When Li5PS4Cl2 in Amm2 is calculated with LAK, the directional harmonic mean hole mass ⟨1/m_h*⟩⁻¹ is 1.599 m₀.

In experiments on Gd2O3 (Ia-3), the formation enthalpy is -1819.6 kJ/mol (298.15 K). We ran DFT-PBEsol on gadolinium oxide (Gd2O3) in P-4m2, tetragonal and found that its E_f is -3.33 eV atom⁻¹.

As measured, unstrained S (orthorhombic S8, Fddd) has a highest zone-centre phonon of 470 cm⁻¹ (powder, Raman). When S in P3221 (-1.5% uniaxial strain along [1-100]) is calculated with PET-MAD-S 1.6+D3(BJ) (machine-learned potential) (remark: without LO-TO splitting), the highest-frequency Γ mode without LO–TO splitting is 457 cm⁻¹.

When Cs2CuAlBr6 in Fm-3m, cubic is calculated with HSE03, the calculated band gap is 1.30 eV.

As measured, ZrCo6Ge6 (P6/mmm) has a = 5.061, c = 7.808 Å (diffraction) and a density of 8.45 g/cm³. We ran DFT (LDA) on ZrCo6Ge6 in P6/mmm, hexagonal and found that its unit-cell edge length a is 4.949 angstrom, its c-axis length is 7.613 angstrom, its ρ_calc is 9.056 g/cc, its nearest-neighbor distance averaged over all atoms is 2.405 angstrom, its minimum first-shell coordination distance d_min of Co is 2.379 angstrom and its first-shell Co bond distance (max.) is 2.567 angstrom.

We ran DFT-PBEsol on BaPbTi2O6 in Pmm2 and found that its calculated band gap is 1.97 eV.

We ran DFT-r2SCAN on MnSeO4 in Cmcm (remark: not the ground state; doubtful: it includes the strain energy of another functional's geometry) and found that its E_f is -1.19 eV atom⁻¹.

When a two-dimensional (2D) nanosheet of BiSbI6 (-2% uniaxial strain along the shortest lattice vector) is calculated with DFT-PBE, the valence band maximum below the vacuum level is 6.31 eV.

In the lab, YTaO4 (P2/c) shows an optical gap of 5.1 eV (at an unstated temperature, from absorption and luminescence, on a powder). When M'-yttrium tantalate in P2/c, monoclinic (P2/c symmetry prior to optimization) is calculated with DFT-HSE06, the calculated band gap is 5.60 eV.

When Mn2NiO3 in P-3m1, trigonal is calculated with DFT-PBE, the bulk modulus K is 161 GPa.

Experimentally, SiO2 (P3221) at ambient pressure has a volume of 12.56 Å³/atom (diffraction). We ran Tersoff (force field) on silica (SiO2) in P6322, hexagonal (8 GPa) and found that its atomic volume is 15.1 A^3/atom.

When Ag3Cu2NiSn2 in R3m, rhombohedral (12 GPa) is calculated with DFT-PBEsol, the unit-cell edge length a is 4.356 angstrom, the c-axis length is 21.43 angstrom, the ρ_calc is 10.57 g/cc, the nearest-neighbor distance averaged over all atoms is 2.608 angstrom, the minimum first-shell coordination distance d_min of Ag is 2.597 angstrom and the first-shell Ag bond distance (max.) is 3.172 angstrom.

When PtPdGa2 in P4/mmm, tetragonal (in the PtNiGa2 lattice) is calculated with PET-OMat-S (machine-learned potential), the lowest zone-center optical phonon frequency (negative if imaginary) is 70.91 cm⁻¹.

When Pd3AuSn2 in P-3m1 (+2% uniaxial strain along [1-100], other dimensions held) is calculated with DFT-PBEsol, the calculated band gap is 0.00 eV.

When CdZnSSe in Pmm2 (+2% biaxial strain in the (010) plane) is calculated with SevenNet-l3i5 (machine-learned potential), the elastic strain energy is 5.363 meV per atom and the ⟨σ_∥⟩ (tension positive) is 1.723 GPa.

When Bi3SbSe6 in R3m is calculated with DFT-r2SCAN (remark: doubtful: the gap is so narrow that the bands may be inverted), the directional harmonic mean hole mass ⟨1/m_h*⟩⁻¹ is 0.126 m₀.

When Mg2CdZnO4 in P4/mmm is calculated with DFT-PBEsol, the shear modulus (VRH average) is 80.24 GPa, the Hill-averaged Young's modulus is 206.3 GPa, the stiffness matrix element C11 is 253.1 GPa, the stiffness matrix element C12 is 115.5 GPa and the stiffness matrix element C13 is 112.4 GPa.

We ran PET-OMAD-S (machine-learned potential) on Lu in P63/mmc (-2.25% uniaxial strain along [0001], other dimensions held) and found that its lowest zone-center optical phonon frequency (negative if imaginary) is 68.01 cm⁻¹.

We ran DFT-PBE on Ga2AlPAs2 in Pm, monoclinic (+1% biaxial strain parallel to (001)) and found that its effective mass of electrons is 0.17 m₀.

Experimentally, GaP (F-43m) has a volume of 20.24 Å³/atom (diffraction). When zinc blende gallium phosphide is calculated with r2SCAN+D4, the atomic volume is 20.0 A^3/atom.

We ran HSE06@PBE on PbSi9 in I-4, tetragonal (sheared by +5.4% between the [110] and [001] axes) and found that its calculated band gap is 0.62 eV.

When Ti2N2O in Cmc21 (+1.2% shear strain between [100] and [001]) is calculated with DFT-PBE, the effective mass of electrons is 0.95 m₀.

We ran DFT-r2SCAN on Al2BN3 in P3m1, trigonal (8 GPa) and found that its unit-cell edge length a is 2.917 angstrom, its c-axis length is 14.16 angstrom, its ρ_calc is 3.399 g/cc, its nearest-neighbor distance averaged over all atoms is 1.703 angstrom, its minimum first-shell coordination distance d_min of N is 1.507 angstrom and its first-shell N bond distance (max.) is 1.872 angstrom.

We ran DFT (LDA) on C15 ZrW2 (-3.6% biaxial strain parallel to (001)) and found that its electronic density of states near the Fermi level (within about 0.2 eV) is 0.483 states/eV per atom.